Computed values

TaPt3Zn2 (P4/mmm) | PET-OMat-S (machine-learned potential) (remark: without LO-TO splitting) | highest Γ-point phonon frequency 196 cm⁻¹
AgHg2BSe4 (I-4) | DFT-LDA (remark: without LO-TO splitting) | highest Γ-point phonon frequency 553 cm⁻¹
Zr2TiGa (P4/mmm) | DFT (PBEsol) (remark: without LO-TO splitting) | highest Γ-point phonon frequency 216 cm⁻¹
NiCoZrHf (Amm2), biaxially strained by +2% in the (001) plane, cell otherwise fixed | DFT (PBEsol) (remark: without LO-TO splitting) | highest Γ-point phonon frequency 205 cm⁻¹
CoRuHfSi (F-43m) | DFT (PBEsol) (remark: without LO-TO splitting) | highest Γ-point phonon frequency 255 cm⁻¹
Al2GaYN4 (P-42m) | PET-MAD-S 1.6 (machine-learned potential) (remark: without LO-TO splitting) | highest Γ-point phonon frequency 731 cm⁻¹
RuCoCaGe2 (I-4m2) | hybrid DFT (HSE06) (remark: without LO-TO splitting) | highest Γ-point phonon frequency 320 cm⁻¹
CdSbO2Cl (P2_1/m) | DFT (PBEsol) (remark: without LO-TO splitting) | highest Γ-point phonon frequency 592 cm⁻¹
ZnPd3 (Pm-3m), biaxially strained by +1.5% in the (001) plane, cell otherwise fixed | WC (remark: without LO-TO splitting) | highest Γ-point phonon frequency 216 cm⁻¹
Ni2Au4Ti2B (I4/mmm) | SevenNet-l3i5 (machine-learned potential) (remark: without LO-TO splitting) | highest Γ-point phonon frequency 651 cm⁻¹
rhombohedral MoS2, ε_[11-20] = +1.5%, uniaxial | rev-vdW-DF2 (remark: without LO-TO splitting) | highest Γ-point phonon frequency 454 cm⁻¹ [expt.: unstrained MoS2 (P63/mmc): highest zone-centre phonon 470 cm⁻¹ (300 K, infrared reflectivity)]
Be2CdZnO4 (P3m1) | r2SCAN+D3(BJ)-ATM (remark: without LO-TO splitting) | highest Γ-point phonon frequency 979 cm⁻¹